Calculated properties

crystal, space group, case, lab value, theory, remark, result
LuYAu6, No. 166, -, -, DFT (PBEsol), -, mass per unit volume 15.63 g/cc; avg. NN distance rNN 2.901 Å; unit-cell parameter a 4.769 Å; length of lattice vector c 23.39 Å; mean distance between the Au site and its first-shell neighbors 3.008 Å
Sr3ZnO4, Pm-3m, -, -, MACE-MPA-0+D3(BJ) (machine-learned potential), -, longitudinal sound velocity vl (polycrystalline) 5.968 km/s; transverse sound velocity vt of the polycrystalline aggregate 3.524 km/s; elastic-constant Debye temperature TD 465.0 K
LaYAl2O6, No. 123, -, -, r2SCAN meta-GGA, doubtful: it includes the strain energy of another functional's geometry, ΔEf -3.54 eV/atom
orthorhombic MnAl6, -, +2.25% biaxial strain in the (001) plane, -, rSCAN, -, DOS near EF (about ±0.4 eV) 0.322 states/eV per atom
ordered Ga0.875Al0.125Sb0.25As0.75, No. 146, -, -, DFT (PBEsol), -, mass per unit volume 5.681 g/cc; avg. NN distance rNN 2.472 Å; unit-cell parameter a 10.02 Å; length of lattice vector c 12.18 Å; avg. NN distance at the Sb site (4 neighbors) 2.671 Å
YLuTa2O8, C2, -, -, HSE06@PBE, -, calculated energy gap 5.94 eV
YSc2InN4, I-4m2, -, -, DFT (PBEsol), -, me* 0.28 m_0
Na4SiGeO6, Cm, at 3 GPa, -, DFT (PBE), -, calculated Eg^dir 3.754 eV
ordered Mg0.25Cd0.5Zn0.25O, No. 6, -, -, HSE06@PBE, -, calculated energy gap 2.00 eV
ordered CsSnCl1.5Br1.5, No. 115, -, "CsSnCl1.5Br1.5 (alloy, Pm-3m): band gap 2.26 eV (diffuse reflectance)", HSE06@PBE, -, calculated energy gap 1.24 eV
Ba2ZrSnO6, No. 123, +2.4% biaxial strain in the (001) plane, -, DFT (PBEsol), -, "strain-induced change in total energy 15.46 meV/atom; average in-plane normal stress (+ tensile, − compressive) 7.142 GPa"
B27 TiSi, -, -, -, PET-OMAD-S (machine-learned potential), -, cell volume per atom 14.5 A^3/atom
InS, -, "atomically thin sheet, -1% biaxial strain in its plane", -, PW91, -, me* 0.41 m_0
HfZrNbN3, No. 164, -1% uniaxial strain along [11-20], -, PET-OMAD-S (machine-learned potential), -, "strain-induced change in total energy 1.029 meV/atom; uniaxial stress (+ tensile, − compressive) -2.923 GPa"
NbWS2Se2, P3m1, -2.4% biaxial strain in the (0001) plane, -, DFT-LDA, -, "DOS near EF (about ±0.2 eV) 0.466 states/eV per atom; strain-induced change in total energy 18.46 meV/atom; average in-plane normal stress (+ tensile, − compressive) -6.464 GPa"
AlSb, F-43m, "+3% uniaxial strain along [001], other dimensions held", unstrained AlSb (F-43m): highest zone-centre phonon 319 cm⁻¹ (infrared reststrahlen reflectivity), DFT (PBEsol), without LO-TO splitting, highest optical phonon frequency at Γ 302 cm⁻¹
Ga2AlP3, No. 36, +1.6% biaxial strain in the (100) plane, -, DFT (PBEsol), -, longest Ga bond length in the first coordination shell 2.394 Å; out-of-plane strain ε⊥ for the (100) orientation -0.883 %
orthorhombic perovskite BaTiO3, -, at 3 GPa, BaTiO3 (Amm2) at ambient pressure: volume 12.87 Å³/atom (diffraction), DFT (PBE), -, cell volume per atom 13.1 A^3/atom
Sn2GeS3, No. 164, -, -, DFT (PBE), -, mass per unit volume 4.829 g/cc; avg. NN distance rNN 2.834 Å; unit-cell parameter a 4.032 Å; length of lattice vector c 9.923 Å; avg. NN distance at the S site (6 neighbors) 2.857 Å
SrHfC4, No. 12, -, -, r2SCAN meta-GGA, doubtful: it includes the strain energy of another functional's geometry, ΔEf -0.17 eV/atom
4H-SiC, No. 186, started as P63mc (form 1), "band gap 3.26 eV (4H, indirect)", mBJ, -, calculated energy gap 3.18 eV
TiVGe4, No. 22, +1.6% uniaxial strain along [100], -, PET-MAD-S 1.6 (machine-learned potential), -, "strain-induced change in total energy 1.718 meV/atom; uniaxial stress (+ tensile, − compressive) 2.224 GPa"
GeTiO3, No. 148, -2% biaxial strain in the (0001) plane, -, vdW-DF2, -, calculated energy gap 1.80 eV
t-ZrO2, -, -, band gap 5.8 eV (tetragonal), PBE0@PBE, -, calculated energy gap 6.78 eV
Rb5AuSb2, R-3m, -, -, MACE-MPA-0 (machine-learned potential), -, Voigt–Reuss–Hill shear modulus 4.37 GPa; Young's modulus (Voigt–Reuss–Hill average) 11.99 GPa; elastic stiffness constant C11 25.85 GPa; elastic stiffness constant C12 12.59 GPa; elastic stiffness constant C13 6.73 GPa; elastic stiffness constant C33 38.68 GPa
CdCr2S4 thiospinel, -, spins ferromagnetic, "CdCr2S4 (normal cubic spinel, Fd-3m): ordered moment 3 μB (single crystal, for Cr, 2 K, SQUID magnetometry)", DFT (PBEsol), -, maximum local spin moment 2.659 μ_B
CrZr3N4, No. 166, on the lattice of CrNb3N4, -, DFT (PBE), -, calculated energy gap 0.00 eV
KScBr4, No. 65, -, -, DFT (PBE), -, cell volume per atom 36.9 A^3/atom
YAlN2, No. 123, on the lattice of YScN2, -, DFT-LDA, -, lowest q = 0 optical phonon frequency ν_opt (minus sign if imaginary) -320.5 cm⁻¹
WMo2S4Se2, No. 8, "+1.5% uniaxial strain along [010], other dimensions held", -, GFN1-xTB (tight binding), -, calculated energy gap 1.62 eV
fluorite-type VH2, -, -, -, WC, -, calculated energy gap 0.00 eV
Mo11Fe2Ni13, No. 166, -, -, DFT (PBE), -, ΔEf -0.01 eV/atom